{"compound": "ZnGe2SiTe2", "space_group": "R3m", "method": "LDA", "calculated band gap [eV]": 0.00}
{"compound": "Ag₂CdMg (110)", "space_group": "Fm3̄m", "system": "9.3 Å thick film", "method": "r²SCAN", "calculated band gap [eV]": 0.00}
{"compound": "indium monoselenide (InSe)", "space_group": "R3m", "system": "isolated sheet, 3L", "experimental value": "InSe (rhombohedral gamma, R3m): band gap = 1.34 eV (few layers, 12 nm, photoluminescence)", "method": "PBE+D3(BJ)", "calculated band gap [eV]": 0.83}
{"compound": "MgO₂Pb (100)", "space_group": "P4/nmm", "system": "4.0 Å thick film", "method": "HSE06@PBE", "calculated band gap [eV]": 2.79}
{"compound": "zinc-blende GeSi (110)", "system": "9.9 Å thick hydrogen-passivated film", "experimental value": "Si0.5Ge0.5 (alloy, amorphous): optical gap = 1.45 eV (film, hydrogenated a-Si,Ge:H, about 50 at.% Ge, glow discharge, Tauc plot)", "method": "GGA-PBEsol", "calculated band gap [eV]": 1.01}
{"compound": "B2 InRh (110)", "system": "6.8 Å thick film", "method": "WC", "calculated band gap [eV]": 0.00}
{"compound": "CoNiSi₂", "system": "slab model of the (110) surface, ~9 Å thick ({110} of the parent tetragonal lattice), outermost Co replaced by Cu", "method": "r²SCAN", "calculated band gap [eV]": 0.00}
{"compound": "B₂NP", "space_group": "R3m", "method": "HSE", "calculated band gap [eV]": 1.28}
{"compound": "Hf₂Si₈TiW", "space_group": "C222", "method": "GGA-PBE", "calculated band gap [eV]": 0.00}
{"compound": "α-cristobalite silica", "space_group": "P4₁2₁2", "experimental value": "SiO2 (phase not stated): band gap = 9.0 eV (indirect)", "method": "HSE", "calculated band gap [eV]": 7.42}
{"compound": "S₄SnTi (110)", "space_group": "Imma", "system": "10.0 Å thick film", "method": "LDA", "calculated band gap [eV]": 0.78}
{"compound": "Ge₂S₃Sc₂Se₂", "space_group": "P3m1", "method": "PBE0", "calculated band gap [eV]": 2.00}
{"compound": "Sb₂Se₂Te", "space_group": "R3̄m", "system": "isolated sheet, 1-layer slab", "method": "HSEsol", "calculated band gap [eV]": 1.21}
{"compound": "InN₃ScY", "space_group": "I4mm", "method": "HSE", "calculated band gap [eV]": 1.75}
{"compound": "MoO₆V₃", "space_group": "R3", "method": "r²SCAN+rVV10", "calculated band gap [eV]": 0.00}
{"compound": "O₉Pb₃Sn₂Zr", "space_group": "Amm2", "method": "GGA-PBEsol", "calculated band gap [eV]": 2.46}
{"compound": "Nb2VCN2", "space_group": "I4/mmm", "system": "(001) surface, 6.7 Å film", "method": "PW91", "calculated band gap [eV]": 0.00}
{"compound": "ferroelectric LiNbO3", "space_group": "R3c", "system": "(11-20) surface, 5.1 Å film", "experimental value": "bulk LiNbO3 (R3c): optical gap = 3.7 eV (single crystal)", "method": "GGA-PBE", "calculated band gap [eV]": 3.51}
{"compound": "BCTi₂ (100)", "space_group": "P2₁/m", "system": "13.1 Å thick film", "method": "GGA-PBEsol", "calculated band gap [eV]": 0.00}
{"compound": "MnP-type platinum silicide (001)", "system": "8.9 Å thick film", "experimental value": "bulk PtSi (B31, Pnma): band gap = 0 eV (a metal, no gap)", "method": "rev-vdW-DF2", "calculated band gap [eV]": 0.00}
{"compound": "Ba₄O₁₂PbSnZr₂", "space_group": "I4/mmm", "method": "r²SCAN", "calculated band gap [eV]": 1.75}
{"compound": "As₂Ga₂ScTa", "space_group": "F222", "method": "GGA-PBE", "calculated band gap [eV]": 0.00}
{"compound": "TiSiGe", "space_group": "P2/c", "system": "(001) surface, 6.0 Å film", "method": "r²SCAN", "calculated band gap [eV]": 0.00}
{"compound": "aluminum oxide (Al₂O₃)", "system": "slab model of the (100) surface, ca. 12 Å thick, outermost aluminum exchanged for indium", "method": "HSE06@PBE", "calculated band gap [eV]": 4.76}